Ta2O5 (tantalum pentoxide) (I4/mmm), under an applied pressure of 4 GPa | GGA-PBEsol | calculated direct band gap: 1.664 eV; vs experimental value: Ta2O5 (Amm2) at ambient pressure: band gap 4.0 eV (powder, diffuse reflectance)
Sn3SiO8 (P2/m), under an applied pressure of 10 GPa | PBE0@PBE | calculated direct band gap: 4.541 eV
ReNCl4 (rhenium nitride tetrachloride) (I4), +0.8% axial strain in the [001] direction | HSE06@PBE | calculated direct band gap: 2.281 eV
rutile germanium dioxide, biaxial ε∥ = +1%, (001) plane | GW (G₀W₀@PBEsol) | calculated direct band gap: 3.538 eV; vs experimental value: unstrained GeO2 (rutile, P42/mnm): band gap 4.68 eV
Cu2Cd3P10 (R3m), ε = +1% along [1-100], all other strain components zero | GGA-PBE | calculated direct band gap: 1.030 eV
SnPbSTe (Pmn21), -1% biaxial strain in the (010) plane | HSE06@PBE | calculated direct band gap: 0.979 eV
BaSrZr2O6 (Amm2) | DFT-LDA | calculated direct band gap: 3.450 eV
ScPb2SbO6 (P4/mmm) | r²SCAN | calculated direct band gap: 2.775 eV
Li7NbO6 (R3), +2% biaxial (0001) strain at constant perpendicular cell length | r²SCAN | calculated direct band gap: 4.429 eV
zinc-blende BP (F-43m) | HSE | calculated direct band gap: 4.330 eV; vs experimental value: BP (F-43m): smallest direct gap 4.25 eV (film, photo- and electroreflectance)
PbTiO3 (lead titanate) (Pm-3m), lattice parameters set to PbZrO3 values | B3PW91 | calculated direct band gap: 3.098 eV
In2GaAl3P2N4 (P1), biaxial ε∥ = +1.2%, (001) plane | HSE06@PBE | calculated direct band gap: 2.186 eV
Hg2SSe (P-4m2), biaxial ε∥ = +0.5%, (001) plane | PBEsol0 | calculated direct band gap: 0.599 eV
HfSiC2 (P63mc) | r²SCAN | calculated direct band gap: 1.384 eV
KLaO2 (R-3m) | PBE+D3 | calculated direct band gap: 3.824 eV
HfO2 (P42/nmc) | r2SCAN+rVV10 | calculated direct band gap: 5.332 eV; vs experimental value: HfO2 (monoclinic, P21/c): smallest direct gap 5.61 eV (powder, 300 K, diffuse reflectance)
MgZnO2 (P4/mmm), -3% axial strain in the [100] direction | PBE+D3 | calculated direct band gap: 2.698 eV; vs experimental value: MgZnO2 (alloy, P63mc): band gap 4.5 eV (film)
LiBaF3 (Pm-3m), +3% shear strain between [110] and [001] | HSE06@PBE | calculated direct band gap: 8.825 eV; vs experimental value: unstrained LiBaF3 (Pm-3m): band gap 9.8 eV
BiTeI (bismuth telluroiodide), two-dimensional crystal, +1.5% in-plane biaxial strain | HSE06@PBE | calculated direct band gap: 2.295 eV
CsAuC2N2 (R-3) | GGA-PBEsol | calculated direct band gap: 3.406 eV
Y2Cl3Br3 (Pm) | HSE | calculated direct band gap: 4.527 eV
AuGaAsCl (I212121) | HSE | calculated direct band gap: 1.464 eV
Zr2TiSiO8 (I-4m2), biaxial ε∥ = +1%, (001) plane | B3LYP | calculated direct band gap: 5.455 eV
Zr2N2O (C2/m) | GGA-PBE | calculated direct band gap: 2.006 eV